Computed values

r²SCAN gives tetragonal Ti2TaNb5 in P42/mmc an atomic volume of 18 Å^3/atom.

r²SCAN gives tetragonal VMo5Si2 in P-4m2 a calculated density of 8.516 g cm⁻³, a mean NN distance of 2.484 Å, a unit cell dimension a of 4.881 Å, a lattice parameter c of 4.803 Å and an average of the 12 shortest interatomic distances from the Si site of 2.714 Å.

HSE predicts that orthorhombic Fe5Ir in Amm2 (applied [100]–[001] shear of +0.75%) has an average DOS within approximately ±0.2 eV of the Fermi level of 0.458 states/eV per atom and a spin polarization near EF of -38.21 %.

r²SCAN predicts that rhombohedral Pb5SSe2Te2 in R-3m (R-3m ordered phase, 29% dissimilar pairs) has a unit cell dimension a of 4.441 Å, a lattice parameter c of 54.30 Å, a calculated density of 7.956 g cm⁻³ and a mean NN distance of 3.116 Å.

GGA-PBEsol predicts that chalcopyrite-type CuPN2 ((001) biaxial strain, ε = -1.2%) has a strong-absorption onset (α = 10 μm⁻¹) of 3.052 eV, a power reflection coefficient at 589 nm of 23.17 %, an index of refraction at 589 nm of 2.856, an extinction coefficient k at 589 nm of 0.005, an index of refraction at 193 nm of 2.232 and an extinction coefficient k at 193 nm of 0.890.

GGA-PBEsol gives orthorhombic NbW2CoAl2 in Pmma a minimum optical phonon frequency ω_min at the Γ point (imaginary modes negative) of 24.46 cm-1.

LAK predicts that cubic GaPbBi2 in Fm-3m (fixed GaSnBi2 cell) (remark: doubtful) has an average DOS within approximately ±0.2 eV of the Fermi level of 0.678 states/eV per atom and an avg. Fermi velocity vF of 9.306 10⁵ m/s.

r²SCAN predicts that rhombohedral B5SbAs4 in R3m has an atomic volume of 15 Å^3/atom.

RS-DDH predicts that orthorhombic CaScCuS3 in Cmcm has a calculated electronic band gap of 1.8 eV.

optPBE-vdW predicts that trigonal ZrPt4Se8Te2 in P3m1 (fixed VPt4Se8Te2 cell) has an average DOS within approximately ±0.4 eV of the Fermi level of 0.295 states/eV per atom.

r²SCAN gives monoclinic YSc4GaN6 in P2/m (+1.5% uniaxial strain parallel to [100]) an atomic volume of 12 Å^3/atom.

r2SCAN+D3(BJ) predicts that triclinic C30H16N9 in P-1 (at 2 GPa) has an atomic volume of 10 Å^3/atom. Experimentally, C30H16N9 (P-1) at ambient pressure has a volume of 11.43 Å³/atom (100 K, diffraction).

HSE03 predicts that monoclinic Pt4CuAl3 in P2/m has a calculated electronic band gap of 0.0 eV.

DFT-LDA predicts that cubic WAg in Pm-3m (at 9 GPa) has an average DOS within approximately ±0.2 eV of the Fermi level of 1.173 states/eV per atom and an avg. Fermi velocity vF of 3.931 10⁵ m/s.

HSE predicts that MgY2Ni9 in R3m (+0.75% biaxial strain in the (10-10) plane) has an average DOS within approximately ±0.4 eV of the Fermi level of 0.372 states/eV per atom, a spin polarization near EF of -23.16 % and a maximum spin magnetic moment on a single atom of 0.813 μB.

GGA-PBEsol gives trigonal cesium hexafluororhenate(IV) (Cs2ReF6) in P-3m1 ((0001) biaxial strain, ε = +1.5%) a calculated electronic band gap of 1.6 eV.